{"formula": "HfTiO4", "sg": "P2_1/m, no. 11", "case": "in the HfSnO4 lattice", "xc": "DFT-LDA", "calculated band gap [eV]": 2.87, "observed": "HfTiO4 (orthorhombic, Pbcn): optical gap = 3.42 eV (film, annealed, indirect allowed transition, XPS Hf:Ti 0.38:0.62, optical absorption)"}
{"formula": "Mg2HgSTe2", "sg": "Imm2, no. 44", "xc": "r²SCAN", "calculated minimum direct band gap [eV]": 1.360}
{"formula": "InB4NAs4", "sg": "R3m, no. 160", "xc": "GGA-PBEsol", "elastic constant C33 [GPa]": 315.4, "elastic constant C44 [GPa]": 75.50, "Voigt-Reuss-Hill Poisson ratio ν_VRH": 0.204, "longitudinal wave velocity of the polycrystalline aggregate [km s⁻¹]": 6.859, "polycrystalline shear wave velocity [km s⁻¹]": 4.181, "Debye characteristic temperature from elastic data [K]": 570.0}
{"formula": "SrN3Cl", "sg": "P2_1/m, no. 11", "xc": "r²SCAN+D3(BJ)", "volume [A^3/atom]": 16.7}
{"formula": "Mg4SeTe3", "sg": "I-42m", "case": "-0.8% biaxial strain in the (001) plane", "xc": "r²SCAN", "εs": 7.2}
{"formula": "V3Nb3Pt2", "sg": "Pmm2, no. 25", "case": "in the Ta3Nb3Pt2 lattice", "xc": "HSE", "total magnetic moment per atom [μB/atom]": 0.56}
{"formula": "Cd2Hg3STe4", "sg": "R3m, no. 160", "xc": "GGA-PBEsol", "lowest q = 0 optical phonon frequency ν_opt (minus sign if imaginary) [cm^-1]": 16.98}
{"formula": "HfNb3C4", "sg": "Cmmm, no. 65", "xc": "HISS", "calculated band gap [eV]": 0.00}
{"formula": "TaN", "sg": "Pm-3m", "xc": "GGA-PBEsol", "remark": "without LO-TO splitting", "highest-frequency Γ mode without LO–TO splitting [cm^-1]": 571}
{"formula": "HfTiB4", "sg": "P6/mmm, no. 191", "case": "1/1 superlattice", "xc": "HSE", "volume [A^3/atom]": 9.1}
{"formula": "CsCl-type CoFe", "xc": "r²SCAN", "remark": "without LO-TO splitting", "highest-frequency Γ mode without LO–TO splitting [cm^-1]": 279}
{"formula": "Pb3Sn2HgTe6", "sg": "C2/m", "xc": "GGA-PBEsol", "unit-cell edge length a [Å]": 19.59, "b-axis length [Å]": 4.471, "lattice parameter c [Å]": 8.865, "ρ_calc [g/cm^3]": 8.019, "average nearest-neighbor distance [Å]": 3.118, "lattice angle β of the conventional cell [deg]": 103.2}
{"formula": "Ba3Ga4O9", "sg": "R-3m, no. 166", "xc": "r²SCAN+rVV10", "remark": "doubtful", "directional harmonic mean hole mass ⟨1/mh*⟩⁻¹ [m_0]": 1.503}
{"formula": "alpha-Zr", "xc": "HSE", "DOS within ~0.4 eV of EF [states/eV per atom]": 0.705}
{"formula": "CsGaPH", "sg": "P3m1", "xc": "r²SCAN+D4", "remark": "without LO-TO splitting", "highest-frequency Γ mode without LO–TO splitting [cm^-1]": 1681}
{"formula": "AgIn2Sn", "sg": "P4mm", "xc": "r²SCAN", "remark": "doubtful", "average band velocity magnitude at EF [10⁵ m/s]": 9.044}
{"formula": "SrSi2", "sg": "R-3m, no. 166", "xc": "PBEsol+D3(BJ)", "remark": "doubtful: it includes the strain energy of another functional's geometry", "formation energy from the elements [eV atom⁻¹]": -0.44, "observed": "SrSi2 (I41/amd): formation enthalpy = -120.9 kJ/mol (298 K, Knudsen effusion mass spectrometry and weight loss)"}
{"formula": "CdHg2ZnS4", "sg": "Cm, no. 8", "case": "uniaxially strained by -1.5% along [100]", "xc": "HSE", "calculated minimum direct band gap [eV]": 1.352, "strain energy [meV/atom]": 1.303, "tension-positive uniaxial stress [GPa]": -1.139}
{"formula": "YCd2SbO6", "sg": "R3, no. 146", "xc": "SG4", "relative permittivity εr (electronic contribution, averaged over directions)": 4.587, "direction-averaged n(0)": 2.142, "refractive index difference ne − no": -0.057}
{"formula": "Li2AgAuHfS4", "sg": "I222, no. 23", "xc": "mBJ", "calculated band gap [eV]": 2.20}
{"formula": "BaLaCuO4", "sg": "I4mm, no. 107", "xc": "HSE", "remark": "doubtful: it relaxed to a cell whose proportions differ from the given one's by over 8%", "volume [A^3/atom]": 14.1}
{"formula": "Ga2GeO5", "sg": "Cmcm, no. 63", "xc": "GGA-PBEsol", "lowest q = 0 optical phonon frequency ν_opt (minus sign if imaginary) [cm^-1]": 101.3, "average κL at room temperature [W m-1 K-1]": 4.996, "Tr(κL)/3 at room temperature with zero isotopic mass variance [W m-1 K-1]": 5.011}
{"formula": "HfV3C2N2", "sg": "P3m1", "xc": "MACE-MPA-0 (machine-learned potential)", "volume [A^3/atom]": 10.0}
{"formula": "Ti3AlC", "sg": "Pm-3m, no. 221", "xc": "r²SCAN", "DOS within ~0.4 eV of EF [states/eV per atom]": 0.638}